{"formula": "wurtzite MgTe", "case": "-1% equibiaxial strain in (0001)", "xc": "PBE", "remark": "without LO-TO splitting", "highest optical phonon frequency at Γ [cm^-1]": 260}
{"formula": "GeSc2Se2Te2", "sg": "R3m, no. 160", "case": "pressurized to 2 GPa", "xc": "LDA", "DOS within ~0.2 eV of EF [states/eV per atom]": 0.823}
{"formula": "KLiHI", "sg": "P4mm", "case": "+3% biaxial strain in the (100) plane", "xc": "PBE+D3(BJ)", "average electron effective mass [m_e]": 0.62}
{"formula": "La2PbSnO6", "sg": "R-3", "case": "+2% biaxial strain in the (0001) plane, other dimensions held", "xc": "PBEsol", "strain energy per atom [meV per atom]": 10.73, "mean in-plane stress σ∥ (positive = tensile) [GPa]": 5.495}
{"formula": "NbMoN2", "sg": "P-6m2, no. 187", "xc": "PET-OMAD-S (machine-learned potential)", "formation energy [eV per atom]": -0.94}
{"formula": "NbWGeSi3", "sg": "Amm2, no. 38", "xc": "PBEsol", "longest center-to-vertex distance in the Nb coordination polyhedron [angstrom]": 2.693}
{"formula": "CoSbS", "sg": "P213", "case": "-0.8% biaxial strain in the (001) plane", "xc": "PBEsol", "cell volume per atom [Å^3/atom]": 15.7, "experimental value": "unstrained CoSbS (Pmn21): volume = 17.15 Å³/atom (diffraction)"}
{"formula": "CdBe5S3Te3", "sg": "P3m1, no. 156", "xc": "LDA", "formation energy [eV per atom]": -0.56}
{"formula": "Sn2SSe2Te", "sg": "P3m1, no. 156", "xc": "rVV10", "DOS within ~0.2 eV of EF [states/eV per atom]": 0.555}
{"formula": "GeSe2", "sg": "P-3m1, no. 164", "xc": "rev-vdW-DF2", "lowest zone-center optical phonon frequency (negative if imaginary) [cm^-1]": 108.0}
{"formula": "PbSrTi2O6", "sg": "P4/mmm, no. 123", "case": "pressurized to 10 GPa", "xc": "revTPSS", "cell volume per atom [Å^3/atom]": 11.6}
{"formula": "AuInHf2O6", "sg": "P4/mmm, no. 123", "xc": "SevenNet-l3i5 (machine-learned potential)", "formation energy [eV per atom]": -2.06}
{"formula": "MnNi3", "sg": "P4/mmm, no. 123", "case": "ε_[001] = -1.6%, uniaxial", "xc": "PBE", "remark": "doubtful", "DOS within ~0.4 eV of EF [states/eV per atom]": 1.378}
{"formula": "HfSnSi", "sg": "Fdd2, no. 43", "case": "pressurized to 1.5 GPa", "xc": "optB88-vdW", "calculated band gap [eV]": 0.00}
{"formula": "ScTaPd6", "sg": "P4/mmm, no. 123", "case": "ε_[001] = +4.5%, uniaxial", "xc": "PW91", "calculated band gap [eV]": 0.00}
{"formula": "CoZnSn8", "sg": "C222, no. 21", "xc": "PBE", "calculated band gap [eV]": 0.00}
{"formula": "Cu2CdWO4", "sg": "I4mm, no. 107", "xc": "SevenNet-0 (machine-learned potential)", "remark": "without LO-TO splitting", "highest optical phonon frequency at Γ [cm^-1]": 613}
{"formula": "Hf2CN", "sg": "C2, no. 5", "xc": "SCAN", "DOS within ~0.4 eV of EF [states/eV per atom]": 0.217}
{"formula": "Mn2TiO4", "sg": "Fd-3m, no. 227", "case": "constrained to the Fe2TiO4 lattice", "xc": "PBEsol", "remark": "doubtful", "maximum site-projected spin moment [μ_B]": 4.263, "experimental value": "unstrained Mn2TiO4 (α, P4122): ordered moment = 4.9 μB (for Mn, Mn I site, neutron diffraction)"}
{"formula": "wurtzite MgO", "sg": "P63mc", "xc": "PBEsol", "a [angstrom]": 3.302, "cell length c [angstrom]": 5.019, "D_calc [g/cc]": 2.824, "mean distance to the closest neighbouring atom [angstrom]": 1.975, "experimental value": "MgO (Fm-3m): density = 3.5 g/cm³ (theoretical density)"}
{"formula": "CsCl-type LaMg", "xc": "LDA", "cell volume per atom [Å^3/atom]": 29.8, "experimental value": "volume = 31.29 Å³/atom (diffraction)"}
{"formula": "Hf2Zr2TiO10", "sg": "R-3m, no. 166", "xc": "PBEsol0", "calculated direct band gap [eV]": 4.448}
{"formula": "SiC", "sg": "P-6m2, no. 187", "xc": "PBEsol", "DOS within ~0.2 eV of EF [states/eV per atom]": 0.290, "average electron speed at the Fermi level [10⁵ m/s]": 10.73, "total-energy difference E − E_P3m1 [meV per atom]": 1235}
{"formula": "WSe3", "sg": "P4/ncc", "xc": "PBEsol", "directionally averaged hole effective mass (harmonic mean) [m_e]": 0.667}
{"formula": "Cd3BeSe2Te2", "sg": "P3m1, no. 156", "xc": "SevenNet-l3i5+D3(BJ) (machine-learned potential)", "G_VRH [GPa]": 12.93, "polycrystalline Young's modulus (Hill) [GPa]": 35.55, "C11 [GPa]": 61.90, "C12 [GPa]": 39.75, "C13 [GPa]": 34.46, "C33 [GPa]": 88.40}
{"formula": "GeSi3C3Sn", "sg": "P3m1, no. 156", "case": "pressurized to 6 GPa", "xc": "rev-vdW-DF2", "DOS within ~0.2 eV of EF [states/eV per atom]": 0.231}
{"formula": "La2PbSnS6", "sg": "P21/c", "case": "-3.6% uniaxial strain along [100]", "xc": "PBEsol", "cell volume per atom [Å^3/atom]": 24.1}
{"formula": "InTe", "sg": "P6_3/mmc, no. 194", "case": "-1.2% equibiaxial strain in (0001)", "xc": "PBE+D3(BJ)", "lattice strain perpendicular to the (0001) planes [%]": 0.715}
{"formula": "WTiCAl", "sg": "R3m", "xc": "LDA", "DOS within ~0.2 eV of EF [states/eV per atom]": 0.592, "average electron speed at the Fermi level [10⁵ m/s]": 3.302}
{"formula": "Pb2Al", "sg": "I4/mmm", "xc": "PBE", "DOS within ~0.2 eV of EF [states/eV per atom]": 0.628}
{"formula": "HfZrN2", "sg": "P-6m2", "case": "-3% uniaxial strain along [0001], other dimensions held", "xc": "PBEsol", "DOS within ~0.4 eV of EF [states/eV per atom]": 0.225, "strain energy per atom [meV per atom]": 19.52, "longitudinal stress in uniaxial tension (+) or compression (−) [GPa]": -18.37}
{"formula": "PrY", "sg": "R-3m, no. 166", "xc": "WC", "remark": "not the ground state", "magnetic moment [μB per atom]": 1.32}